barium aluminum rhodium fluoride (Ba₈AlRh₇F₄₀) in No. 2 by DFT-r2SCAN => density 5.47 g/cm^3, energy relative to the most stable decomposition products 71 meV atom⁻¹, cohesive energy E_c 4.65 eV atom⁻¹
Cr-Ru compound Cr₈Ru in No. 139 by r2SCAN+rVV10 => bulk modulus 137 GPa
double perovskite NaLa₂TaO₆(011) slab by DFT-r2SCAN (remark: with the H2O split) => adsorption energy E_ads of H₂O on a surface metal or metalloid cation -1.75 eV, ΔΔE_ads(CO − H₂O) at a metal/metalloid ion site 1.38 eV
dysprosium indium germanide (Dy₅InGe₂) in No. 140 by DFT-r2SCAN (remark: 4f moments left out; the magnetic order is undecided) => net magnetization 0.09 μB per atom
Heusler Co₂TiGa by DFT-r2SCAN => largest local moment 1.17 Bohr magnetons, saturation magnetic polarisation J_s 0.00 T, Fermi-level spin polarization magnitude 0.00 %, E(lowest non-FM order) − E(FM) -41 meV per magnetic atom [experiment: saturation moment per atom = 0.1875 μB]
hafnium titanium nitride (Hf₂TiN₂) in No. 71 by DFT-r2SCAN => mean atomic volume 13.0 Å3/atom
Cu-Cd-In compound Cu₂Cd₂In in No. 164, (10-10) facet by DFT-r2SCAN => surface energy σ 0.97 J/m^2
C₆ON₄ in No. 14 by r2SCAN+rVV10 => formation enthalpy 0.56 eV atom⁻¹